Heusler LiNi2Ge was studied in PET-OMat-S (machine-learned potential), where its compression modulus equals 131 GPa. Ca3MgO4 in Pm-3m was studied in PBEsol, where its compression modulus equals 123 GPa. Within PBEsol, AlBPSb in P3m1 is found to have a compression modulus of 91 GPa. Within PBEsol, B3 AgBr is found to have a compression modulus of 37 GPa. Measurements on AgBr (Fm-3m) find a bulk modulus of 43.81 GPa (195 K). B2 YRh was studied in PET-OMAD-S (machine-learned potential), where its compression modulus equals 110 GPa. HfTiCN in P4/mmm was studied in SevenNet-0 (machine-learned potential), where its compression modulus equals 271 GPa. Within PET-MAD-S 1.6 (machine-learned potential), NbSiC in P4/nmm is found to have a compression modulus of 198 GPa. Within PBE, antifluorite Mg2Ge in Fm-3m (at 4.5 GPa) is found to have a compression modulus of 69 GPa. When Mg2Ge (Fm-3m) at ambient pressure is measured, the bulk modulus is 54.6 GPa (single crystal, from measured single-crystal elastic constants).